DFT results

Task: estimate the MACE-MPA-0+D3(BJ) (machine-learned potential) result for Bi4O3Te3 (R3m) (remark: without LO-TO splitting).
Answer: highest zone-center phonon frequency 317 cm⁻¹

Q: What does GGA-PBEsol give for cubic MgCu4Sn (F-43m) (-1.5% uniaxial strain along [001])?
A: The density of states within about 0.2 eV of the Fermi level is 0.149 states/eV per atom, the energy relative to the unstrained cell is 1.461 meV/atom and the uniaxial stress, positive in tension is -2.104 GPa.

Q: What does HSE give for tetragonal InSbS2 (P4/mmm)?
A: The calculated band gap is 0.00 eV.

Task: estimate the SevenNet-l3i5 (machine-learned potential) result for rhombohedral Mo3W3Si2 (R32) (+2% biaxial strain in the (0001) plane).
Answer: energy relative to the unstrained cell 9.804 meV/atom and mean in-plane stress, positive in tension 5.153 GPa

Q: What does r²SCAN give for B4NP2As (P3m1)?
A: The calculated band gap is 0.00 eV.

Task: estimate the r²SCAN result for tetragonal TiTaGe (I4/mmm).
Answer: formation energy -0.52 eV per atom

Q: What does M06-SX give for rhombohedral CaWO4 (R-3m) (on the lattice of CaUO4)?
A: The calculated smallest direct gap is 3.416 eV.

Task: estimate the DSH result for KAt (F-43m).
Answer: calculated smallest direct gap 6.160 eV

Task: estimate the r²SCAN result for orthorhombic K2Au2TiTe4 (C222).
Answer: calculated smallest direct gap 0.854 eV

Task: estimate the r²SCAN result for monoclinic LiSeAsS (Cm) (-1% biaxial strain in the (100) plane).
Answer: hole mass (harmonic mean over directions) 0.091 m_e and median energy of the optical transitions 1.289 eV

Q: What does GGA-PBEsol give for NaLi2IrH6 (P-3m1)?
A: The lowest optical phonon at the zone centre (negative if imaginary) is -319.9 cm⁻¹, the mean electronic relative permittivity is 3.171, the long-wavelength refractive index (mean over directions) is 1.781 and the birefringence (extraordinary less ordinary index) is -0.209.

Task: estimate the rSCAN result for MgAgScSe3 (Cm).
Answer: mean electron effective mass 1.48 electron masses

Q: What does r²SCAN give for Au2HgSiSe4 (Pmn21)?
A: The median energy of the optical transitions is 4.238 eV.

Q: What does TPSSh give for trigonal BaZn2As2 (P-3m1) (+2% biaxial strain in the (0001) plane)?
A: The calculated smallest direct gap is 0.759 eV and the median energy of the optical transitions is 3.824 eV.

Task: estimate the PBEsol0 result for monoclinic C20H12F2N4O4 (Cc) (remark: doubtful: the cells may differ in a second way, such as a distortion that only some of them made, so their differences needn't come from the stated change).
Answer: calculated smallest direct gap 3.022 eV

Task: estimate the r²SCAN result for monoclinic LiBi4Nb3O14 (C2/c).
Answer: lattice constant a 13.08 Å, lattice constant b 7.698 Å, lattice constant c 12.19 Å, density 7.438 g/cm³, mean distance to the nearest neighbour 1.988 Å and β of the conventional cell 101.7 °
In experiments on it, a = 13.035, b = 7.647, c = 12.217 Å (diffraction, on the paper's own axes).

Q: What does PET-OMAD-S (machine-learned potential) give for monoclinic Ta3AgAu (Cm)?
A: The shear modulus (Hill average) is 61.57 GPa, the Young's modulus (Hill average) is 166.0 GPa, the highest zone-centre vibration of the computed cell is 182.8 cm⁻¹, the energy relative to the I4mm order is -1.361 meV/atom, the Poisson's ratio (Hill average) is 0.348 and the longitudinal speed of sound in a polycrystal is 4.017 km/s.

Task: estimate the r2SCAN+D3(BJ) result for α-HgS (at 2 GPa) (remark: doubtful: two programs disagree under rev-vdW-DF2).
Answer: mean electron effective mass 0.53 electron masses
Experimentally, HgS (zinc blende, F-43m) at ambient pressure has an electron mass of 0.05 m_e.

Q: What does PET-MAD-S 1.6 (machine-learned potential) give for tetragonal LuNb2Al4 (I4/mmm) (+1% biaxial strain in the (001) plane)?
A: The volume is 18.3 Å³ per atom.

Task: estimate the rev-vdW-DF2 result for Tl2Bi2Se5 (P-3m1).
Answer: formation energy -0.32 eV per atom

Q: What does HSE03 give for monoclinic Ir7NiGe4 (C2/m)?
A: The calculated band gap is 0.00 eV.

Task: estimate the r²SCAN result for monoclinic Ti4Mo3 (Cm) (-1% biaxial strain in the (010) plane).
Answer: volume 16.0 Å³ per atom

Task: estimate the revPBE0 result for monoclinic Cs2Mg2KTlTe4 (Cm) (+3% shear strain between [100] and [010]).
Answer: calculated smallest direct gap 3.360 eV

Task: estimate the B1WC result for monoclinic Sr2P2O2Se3 (C2/m).
Answer: calculated band gap 1.26 eV